Calculated properties

At the HSE level, Ba2ScInTe5 (Cmc21) shows a theoretical VBM–CBM gap of 1.5 eV. According to HSE, RbMnCl2F (P4/mmm) has a theoretical VBM–CBM gap of 5.5 eV. At the HSE level, Mo2TeSe2S (P3m1) shows a theoretical VBM–CBM gap of 0.0 eV. At the HSE level, CePaS4 (I41/amd) shows a theoretical VBM–CBM gap of 1.8 eV. According to HSE, Ba2CaWO6 (C2/m) has a theoretical VBM–CBM gap of 4.3 eV. As measured, Ba2CaWO6 (I4/m) has an optical gap of 3.6 eV (at room temperature, from the onset of optical absorption). At the r2SCAN+rVV10 level, Hg(PF6)Cl (C2) shows a theoretical VBM–CBM gap of 2.5 eV. At the r²SCAN level, YMgPtAg (F-43m) shows a theoretical VBM–CBM gap of 0.0 eV. According to r2SCAN+rVV10, NaScPuCl6 (P-31c) has a theoretical VBM–CBM gap of 0.5 eV. At the HSE level, La5O4(SeO3)2Br3 (C2/m) shows a theoretical VBM–CBM gap of 4.9 eV. At the HSE level, Ca2NpHfN4 (P2/m) shows a theoretical VBM–CBM gap of 0.9 eV. At the HSE level, NpH2Cl8 (C2/m) shows a theoretical VBM–CBM gap of 2.4 eV. According to HSE, Eu2VMoO6 (P-1) has a theoretical VBM–CBM gap of 0.2 eV. At the HSE level, Li4MnSi2S7 (Cc) shows a theoretical VBM–CBM gap of 4.2 eV. According to HSE, Rb2KSbF6 (R3) has a theoretical VBM–CBM gap of 5.9 eV. According to HSE, CoIr2Se6 (Pnnm) has a theoretical VBM–CBM gap of 0.0 eV. At the GW (G0W0 from r2SCAN) level, ZrW2O8 (P-3m1) shows a theoretical VBM–CBM gap of 5.8 eV. In the lab, ZrW2O8 (P213) shows a band gap of 4.0 eV (powder). According to HSE, YMnPaO6 (P312) has a theoretical VBM–CBM gap of 3.2 eV. At the HSE level, Ca8AuBi5 (I-4) shows a theoretical VBM–CBM gap of 0.8 eV. According to HSE, WZ InP has a theoretical VBM–CBM gap of 1.5 eV. Experimentally, InP (P63mc) has a band gap of 1.42 eV (nanostructure, 300 K, photoluminescence). According to HSE, Au5As (P4/mmm) has a theoretical VBM–CBM gap of 0.0 eV. At the HSE level, Cs3VS4 (Pnma) shows a theoretical VBM–CBM gap of 2.9 eV. At the HSE level, β-ThCl4 shows a theoretical VBM–CBM gap of 5.3 eV. According to r²SCAN, Mg14NbZn (P-6m2) has a theoretical VBM–CBM gap of 0.0 eV. According to r2SCAN+rVV10, FrAuUTe3 (Cmcm) has a theoretical VBM–CBM gap of 0.6 eV.